* tungstia (space group Pm-3m, no. 221), (110)-plane biaxial strain: +1.5%: SevenNet-0 (machine-learned potential) lowest ω_opt(Γ) (< 0 if imaginary) -199.8 cm⁻¹
* Al2Ru (space group Fddd, no. 70), -1% uniaxial deformation along [100]: r²SCAN lowest ω_opt(Γ) (< 0 if imaginary) 138.7 cm⁻¹
* SrMgTe2 (space group P4/mmm): GGA-PBEsol atomic volume 32 Å3/atom
* W2Ta3C5 (space group I4/mmm, no. 139): r²SCAN N(E) within ~0.2 eV of E_F 0.329 states/eV per atom
* PbMgSe2 (space group R3m, no. 160): PET-MAD-S 1.6 (machine-learned potential) E_f -0.9 eV atom⁻¹
* dimanganese trisulfide (space group R-3c, no. 167): DFT-LDA (remark: not the ground state; doubtful) N(E) within ~0.2 eV of E_F 0.446 states/eV per atom, spin polarisation near the Fermi level -72.50 %
* β-gallium monosulfide (space group P63/mmc, no. 194), (0001)-plane biaxial strain: +1.5%: PBE+D3(BJ) lattice strain perpendicular to the (0001) planes -0.774 %
* Fe2AsBr (space group P-6m2, no. 187), FM: optB88-vdW net magnetization 0.9 μB per atom
* In3NSb2 (space group P3m1): r²SCAN N(E) within ~0.2 eV of E_F 0.222 states/eV per atom
* LuCsC2O6 (space group C2/c, no. 15), -1% uniaxial deformation along [100]: r²SCAN maximum distance from O to its first-shell neighbors 1.290 Å, ⟨ε_⊥⟩ 0.311 %
* Zr3Hf2O10 (space group I4/mmm, no. 139), (001)-plane biaxial strain: +2%: GGA-PBE conduction-band effective mass 0.86 m_0
* Ge2TiSiN4 (space group I-4, no. 82): PET-OMAD-S (machine-learned potential) E_f -0.4 eV atom⁻¹
* rutile hafnium(IV) oxide: GGA-PBE (remark: doubtful) average nearest-neighbor distance 2.095 Å
* NiAs-type platinum monobismuthide (space group P63/mmc, no. 194): r²SCAN (remark: without LO-TO splitting) highest-frequency Γ mode without LO–TO splitting 165 cm⁻¹
* 27R-carborundum (space group R3m, no. 160), +1.5% uniaxial deformation along [1-100]: PET-OMAD-S (machine-learned potential) atomic volume 10 Å3/atom [experimental value: unstrained SiC (27-layer polytype, R3m): volume 10.34 Å³/atom (diffraction)]
* Zr2Hf3N5 (space group C2/m, no. 12), uniaxial [100] strain of -3%, laterally clamped: GGA-PBE calculated energy gap 0.0 eV
* BaNa2S2 (space group P-3m1), on the lattice of BaAg2S2: GGA-PBE conduction-band effective mass 0.65 m_0
* cubic perovskite calcium titanium trioxide: r²SCAN conduction-band effective mass 0.60 m_0
* CoF3 (space group R-3c): revPBE calculated energy gap 0.0 eV
* Zn3Ni10Si3 (space group Amm2, no. 38), (010)-plane biaxial strain: -0.75%: GGA-PBEsol maximum distance from Ni to its first-shell neighbors 2.780 Å, lattice strain perpendicular to the (010) planes 1.138 %
* Al4P2AsSb (space group Cm, no. 8): GFN1-xTB (tight binding) atomic volume 22 Å3/atom
* NbCrN2 (space group P4/mmm), -3% uniaxial strain along [100]: PET-OMat-S (machine-learned potential) energy difference ΔE with respect to the unstrained lattice 7.013 meV/atom, uniaxial stress (tension positive) -7.030 GPa
* Au4V (space group I4/m, no. 87), (110)-plane biaxial strain: +2.4%: DFT-LDA N(E) within ~0.2 eV of E_F 0.964 states/eV per atom, spin polarisation near the Fermi level 72.98 %, max. atomic spin moment m_s 1.805 μ_B, energy difference ΔE with respect to the unstrained lattice 10.39 meV/atom, direction-averaged in-plane stress σ_ip (positive for tension) 3.999 GPa [experimental value: unstrained Au4V (I4/m): ordered moment 1 μB (for V, pulsed-field magnetization)]
* ScBiH6 (space group Fm-3m, no. 225): PET-OMAD-S (machine-learned potential) G_VRH 15.64 GPa, VRH Young's modulus 41.16 GPa, stiffness matrix element C11 108.5 GPa, stiffness matrix element C12 1.50 GPa, stiffness matrix element C44 4.54 GPa